Simulation summary

compound, space group, case, theory, remark, result, expt.
CdO4PRb, "I-4, no. 82", -, HSE06, -, calculated band gap 4.98 eV, -
HfNb2C2, C2/m, -, r2SCAN, -, average volume per atom 13.9 Å³/atom, -
CrNi2, "P6_3/mmc, no. 194", -, PBEsol, without LO-TO splitting, top zone-centre optical mode 317 cm⁻¹, -
CuNi3Sn2, "P6/mmm, no. 191", -, SevenNet-l3i5 (machine-learned potential), without LO-TO splitting, top zone-centre optical mode 278 cm⁻¹, -
As5BGa4, "I-4m2, no. 119", lattice parameters set to Ga4BP5 values, HSEsol, -, calculated minimum direct band gap 0.949 eV, -
Ba2CaF6, "Immm, no. 71", -, SevenNet-0 (machine-learned potential), -, E_f -3.85 eV/atom, -
magnesium dicarbide (MgC2), "C2/m, no. 12", -, GW (G0W0@r2SCAN), -, calculated minimum direct band gap 5.479 eV, -
SSiTe, "Ima2, no. 46", -, r2SCAN+D3(BJ), -, calculated density 3.410 g/cm3; avg. NN distance rNN 2.266 Å; a 5.888 Å; unit-cell parameter b 5.961 Å; cell parameter along the c axis 10.42 Å; S–neighbour distance averaged over the 2 closest atoms 2.150 Å, -
Pd2PtSc3, "P4/mmm, no. 123", -, MACE-MPA-0 (machine-learned potential), -, isotropic shear modulus μ (Hill approximation) 36.36 GPa; E_Hill 98.22 GPa; elastic stiffness c11 145.2 GPa; elastic stiffness c12 92.20 GPa; elastic stiffness c13 92.66 GPa; elastic stiffness c33 141.1 GPa, -
Bi2GeTe4, "R-3m, no. 166", -0.75% uniaxial deformation along [1-100], r2SCAN+rVV10, -, average volume per atom 32.4 Å³/atom, unstrained Bi2GeTe4 (R-3m): volume = 29.61 Å³/atom (diffraction)
Cl2Cu2I2Zn, "Cmm2, no. 35", -, GFN1-xTB (tight binding), -, bulk modulus B0 31 GPa, -
As2Au4Sr, "R-3m, no. 166", -, HSE06, -, calculated band gap 0.00 eV, -
KO4TaTl2, "Cm, no. 8", -, SevenNet-0 (machine-learned potential), without LO-TO splitting, top zone-centre optical mode 800 cm⁻¹, -
germanium(IV) selenide (GeSe2), "I-42d, no. 122", ε_biax = +1.5% in the (110) plane, r2SCAN, -, a 5.960 Å; cell parameter along the c axis 9.673 Å; calculated density 4.458 g/cm3; avg. NN distance rNN 2.374 Å; minimum first-shell distance around Ge 2.374 Å; longest Ge–X distance (X = first-shell neighbor) 2.377 Å, "unstrained GeSe2 (I-42d): a = 5.731, c = 9.691 Å (powder X-ray diffraction); unstrained GeSe2 (amorphous): density = 4.22 g/cm³"
Mg3O8Sn2Zn, "R-3m, no. 166", -, PET-OMAD-S (machine-learned potential), -, isotropic shear modulus μ (Hill approximation) 79.22 GPa; E_Hill 202.9 GPa; elastic stiffness c11 272.2 GPa; elastic stiffness c12 99.82 GPa; elastic stiffness c13 92.85 GPa; elastic stiffness c33 272.1 GPa, -
B1 cadmium monoxide, -, ε_biax = -1.6% in the (001) plane, LAK, -, strain energy Es 5.061 meV per atom; half-trace of the in-plane stress tensor (compression negative) -3.563 GPa, -
VInF3, Pm-3m, "-3% biaxial strain in the (111) plane, other dimensions held", PBEsol+DMFT, -, largest persistent d-electron local moment in the paramagnet 2.950 μB; maximum instantaneous local moment of a d shell 2.990 μB, -
MoNb, "Imma, no. 74", -, r2SCAN, -, average volume per atom 16.7 Å³/atom, -
GeSe6SiZn2, "R3, no. 146", +1.5% uniaxial deformation along [0001], r2SCAN+D3(BJ), -, a 6.359 Å; cell parameter along the c axis 18.96 Å; calculated density 5.291 g/cm3; avg. NN distance rNN 2.397 Å; minimum first-shell distance around Si 2.470 Å; longest Si–X distance (X = first-shell neighbor) 2.477 Å, -
C5PbSi4, "P3m1, no. 156", -, TPSSh, -, calculated band gap 0.60 eV, -
Pb6S5, "C2/m, no. 12", -, MS-B86bl, -, E_f -0.29 eV/atom, -
Cd3SeTe3Zn, "R3m, no. 160", -, r2SCAN, without LO-TO splitting, top zone-centre optical mode 175 cm⁻¹, -
GaMnRh2, "Fm-3m, no. 225", -, SevenNet-0 (machine-learned potential), -, E_f -0.53 eV/atom, -
VTa2N3, R32, -, LDA, -, average volume per atom 9.8 Å³/atom, -